Relaxed structures from a DFT study of InAs (F-43m) with Ti on 3.12% of the In sites (5.6×10²⁰ cm⁻³); periodic array of neutral dopants, at the undoped r2SCAN+rVV10 lattice

They can include metastable forms, forms that only their symmetry keeps from distorting, and reference structures, such as a clean host or a free molecule. Many lattices were held, and may come from another functional.

A doped cell (32 As, 31 In and 1 Ti atoms, net moment 0.9 μB), relaxed in r2SCAN on the undoped crystal's lattice:
64
Lattice="12.1647 0 0 0 12.1647 0 0 0 12.1647" pbc="T T T"
Ti 0 0 0
In 6.082 0 0
In 3.021 3.021 0.001
In 9.144 3.021 -0.001
In 0 6.082 0
In 6.082 6.082 0
In 3.021 9.144 -0.001
In 9.144 9.144 0.001
As 1.456 1.456 1.474
As 7.607 1.516 1.52
As 4.551 4.551 1.515
As 10.648 4.558 1.52
As 1.516 7.607 1.52
As 7.614 7.614 1.515
As 4.558 10.648 1.52
As 10.708 10.708 1.474
In 3.029 0.007 3.033
In 0.007 3.029 3.033
In 6.084 3.039 3.037
In 3.039 6.084 3.037
In 9.126 6.081 3.037
In 6.081 9.126 3.037
In 12.157 9.136 3.033
In 9.136 12.157 3.033
As 4.558 1.521 4.558
As 10.644 1.521 4.563
As 1.521 4.558 4.558
As 7.601 4.563 4.558
As 4.563 7.601 4.558
As 10.644 7.606 4.558
As 1.521 10.644 4.563
As 7.606 10.644 4.558
In 0 0 6.082
In 6.082 0 6.082
In 3.043 3.043 6.085
In 9.122 3.043 6.08
In 0 6.082 6.082
In 6.082 6.082 6.082
In 3.043 9.122 6.08
In 9.122 9.122 6.085
As 1.521 1.521 7.602
As 7.606 1.521 7.607
As 4.563 4.563 7.607
As 10.644 4.558 7.607
As 1.521 7.606 7.607
As 7.601 7.601 7.607
As 4.558 10.644 7.607
As 10.644 10.644 7.602
In 9.136 0.007 9.131
In 6.081 3.039 9.128
In 12.157 3.029 9.131
In 3.039 6.081 9.128
In 9.126 6.084 9.128
In 0.007 9.136 9.131
In 6.084 9.126 9.128
In 3.029 12.157 9.131
As 4.558 1.516 10.645
As 1.516 4.558 10.645
As 7.614 4.551 10.649
As 4.551 7.614 10.649
As 10.648 7.607 10.645
As 7.607 10.648 10.645
As 10.708 1.456 10.691
As 1.456 10.708 10.691
